BaHgS2 (Pmc2_1), on the r2SCAN+rVV10 structure
functional: DD-RSH-CAM with spin-orbit coupling
calculated band gap: 2.39 eV

Sc3CrO6 (R-3)
functional: BLYP
mean atomic volume: 11.8 Å³/atom

Cs2In2(Te4O10)(TeO3)2 (P-1)
functional: DFT-r2SCAN
unit-cell edge length a: 5.825 angstrom
unit-cell parameter b: 7.850 angstrom
c: 11.344 angstrom
interaxial angle alpha: 79.25 deg
unit-cell angle β: 89.46 deg
lattice angle γ: 70.06 deg

rubidium carbonate (P2_1/c)
functional: BEEF-vdW
mean atomic volume: 19.4 Å³/atom
expt.: volume = 17.97 Å³/atom (diffraction)

γ-cesium lead triiodide (Pnma)
functional: vdW-DF-cx
formation energy: -1.02 eV atom⁻¹
expt.: formation enthalpy = -538.9 kJ/mol, or -1.117 eV/atom (solution calorimetry in DMSO)

cubic double perovskite barium magnesium tungstate
functional: DFT-HSE06
unit-cell edge length a: 8.099 angstrom
expt.: a = 8.101 Å (single crystal, 100 K, single-crystal X-ray diffraction)

delta-aluminium oxyhydroxide (Pmn2_1)
functional: DFT (LDA)
second-order elastic constant C33: 414 GPa
second-order elastic constant C44: 202 GPa
second-order elastic constant C66: 144 GPa

EuPd2Si2 (I4/mmm)
functional: BLYP
formation energy: -0.71 eV atom⁻¹

Rb(H2SeO3)(HSeO3) (P2_12_12_1), on the r2SCAN structure
functional: DFT-HSE06
calculated lowest direct bandgap: 5.71 eV
expt.: optical gap = 4.84 eV (single crystal, 293 K, optical absorption edge)

Ba2GdInSe5 (Cmc21)
functional: DFT-PBEsol
mean atomic volume: 29.1 Å³/atom
expt.: volume = 29.57 Å³/atom (153 K, diffraction)

rock-salt potassium bromide
functional: DFT-PBEsol
TO phonon frequency at Γ: 112 cm⁻¹
expt.: zone-centre TO phonon = 113 cm⁻¹ (rock-salt, single crystal, from assignment of second-order Raman spectra)

greenockite (cadmium sulphide)
functional: r²SCAN0
remark: the highest polar mode's
TO phonon frequency at Γ: 237 cm⁻¹
expt.: zone-centre TO phonon = 235 cm⁻¹ (wurtzite, E1, bulk, Raman spectroscopy)

pyrite-type NiSe2 (Pa-3)
functional: DFT-r2SCAN
speed of sound for longitudinal waves: 4.79 km/s
transverse sound velocity: 2.90 km/s
characteristic Debye temperature Θ: 362 K
expt.: Debye temperature = 297 K (calorimetric)

Ba5In4Te4S7 (Imm2)
functional: HSE06, corrected for spin-orbit coupling
calculated lowest direct bandgap: 2.00 eV
expt.: band gap = 2.13 eV (optical absorption edge)

GaMo4S8 (F-43m)
functional: optB86b-vdW
formation energy: -0.86 eV atom⁻¹

KTP-type thallium titanyl phosphate
functional: DFT-HSE06
static k value: 22.3

bismuth tellurochloride (P6_3mc)
functional: DFT-PBEsol
calculated band gap: 1.22 eV
expt.: band gap = 0.7 eV (polar hexagonal layered, optical spectroscopy)

RhGa3 (P42/mnm)
functional: revPBE+D3
formation energy: -0.39 eV atom⁻¹
expt.: formation enthalpy = -179.6 kJ/mol, or -0.4654 eV/atom (powder, high-temperature direct synthesis calorimetry)

RbC8 (Fddd)
functional: DFT (LDA)
formation energy: -0.08 eV atom⁻¹
expt.: formation enthalpy = -11.6 kcal/mol, or -0.0559 eV/atom (298 K)

bromargyrite (silver bromide)
functional: LAK
unit-cell edge length a: 5.939 angstrom
expt.: a = 5.77 Å (fcc)

orthorhombic aluminum tungstate
functional: PBE0
aggregate shear modulus: 43.8 GPa
polycrystalline elastic modulus E: 108 GPa
isotropic Poisson's ratio: 0.234
second-order elastic constant C11: 100 GPa
second-order elastic constant C12: 26.7 GPa
second-order elastic constant C13: 29.1 GPa

HgCr2S4 (Fd-3m)
functional: DFT-HSE06
remark: the highest of several
LO(Γ) frequency: 387 cm⁻¹

skutterudite EuOs4Sb12
functional: r²SCAN+rVV10
formation energy: -0.21 eV atom⁻¹

B20 iron germanide (P2_13)
functional: rev-vdW-DF2
mean atomic volume: 12.4 Å³/atom
expt.: volume = 12.89 Å³/atom (diffraction)